Computed values

compound  space group  system  functional  remark  result  observed
Ga2BAl3N6  P31m  +2% biaxial strain in the (0001) plane  DFT (PBEsol)  -  a-axis length 5.382 Å; c-axis lattice parameter 4.849 Å; crystallographic density D_x 4.303 g cm⁻³; average distance from each atom to its closest neighbor 1.787 Å; shortest Ga–neighbor distance in the first coordination shell 1.954 Å; maximum first-shell Ga–neighbour separation r_max 2.008 Å  -
B1 sodium fluoride  -  -  PW91  -  cell volume per atom 12.9 Å^3/atom  volume 12.44 Å³/atom (303 K, diffraction)
In4AlAs5  Cm, monoclinic  uniaxial strain ε = -1.5% along [010]  DFT (PBEsol)  -  strain energy 1.516 meV per atom; uniaxial stress (+ tensile, − compressive) -1.190 GPa  -
cubic barium chloride  -  uniaxial ε_[001] = +1.5%, ε_⊥ = 0  DFT (PBEsol)  -  directionally averaged hole effective mass (harmonic mean) 1.135 mₑ; strain energy 0.927 meV per atom; uniaxial stress (+ tensile, − compressive) 0.824 GPa  -
In3As2Sb  Imm2, orthorhombic  -  PET-OMAD-S (machine-learned potential)  -  ΔH_f -0.15 eV per atom  -
L12 ScIn3  -  -  DFT (PBEsol)  -  cell volume per atom 22.0 Å^3/atom  volume 22.18 Å³/atom (diffraction)
Sc2Se2Te  R3m  -  DFT-LDA  -  ΔH_f -1.59 eV per atom  -
ZrCo3B2  P6/mmm  -  DFT (PBE)  -  density of states within about 0.2 eV of the Fermi energy 0.521 states/eV per atom  -
Ba2FeTeO6  Fm-3m, cubic  -  PET-OMat-S (machine-learned potential)  -  cell volume per atom 14.2 Å^3/atom  -
ZnNiFe4O8  R3m, rhombohedral  -  r2SCAN meta-GGA  -  net spin moment 1.57 Bohr magnetons per atom  Zn0.5Ni0.5Fe2O4 (alloy, spinel, Fd-3m): saturation moment per atom 0.714 μB (low temperature)
CdI2-type platinum diselenide  -  under biaxial strain of +2.4% in the (0001) plane  PBE+D3(BJ)  without LO-TO splitting  maximum zone-center phonon frequency (no LO-TO splitting) 209 cm^-1  -
Bi3Sb  Cm, monoclinic  -  DFT (PBE)  doubtful  density of states within about 0.2 eV of the Fermi energy 0.090 states/eV per atom  -